## rhombohedral C7Si4Ti3 (R3m, #160), +2.4% equibiaxial strain in (0001)
r2SCAN results
computed smallest direct gap: 1.499 eV

## orthorhombic AgBiZn (Cmcm, #63)
r²SCAN+rVV10 results
density of states within about 0.2 eV of the Fermi level: 0.292 states/eV per atom

## trigonal HfNbTe6V (P3m1, #156)
rev-vdW-DF2 results
formation energy: -0.50 eV per atom

## rhombohedral Nb3Ta2Ti2 (R-3m, #166)
HSE06 results
computed band gap: 0.00 eV

## orthorhombic Ir2LaYZn (Pmmn, #59), at 1.5 GPa
r2SCAN results
longest distance from Ir to its first shell of neighbours: 3.082 Å
change in volume: -1.244 %

## MnFe6Ge6 (P6/mmm), -1% uniaxial strain along [11-20]
SevenNet-l3i5 (machine-learned potential) results
volume: 13.5 Å³ per atom

## monoclinic Hg4MgS6Zn (Cm, #8), lattice fixed to that of MgZnHg4Se6
HSE06 results
computed band gap: 1.02 eV

## SiP2O7 (P63/m), -2% biaxial strain in the (0001) plane
MACE-MPA-0 (machine-learned potential) results
volume: 11.6 Å³ per atom
measured: unstrained SiP2O7 (P21/c): volume = 11.01 Å³/atom (diffraction)

## rhombohedral FeO6Pb2Zn (R3, #146), +3% uniaxial deformation along [0001]
r2SCAN results
remark: doubtful
energy relative to the unstrained cell: 41.13 meV/atom

## tetragonal GeIn2S4 (I-4m2, #119), at 8 GPa
LDA results
computed band gap: 0.00 eV

## orthorhombic CoTi4 (Ibam, #72)
PBEsol results
volume: 15.3 Å³ per atom

## hexagonal Fe6PdPt (P-6m2, #187)
PBEsol+SOC results
magnetic moment: 2.14 μB per atom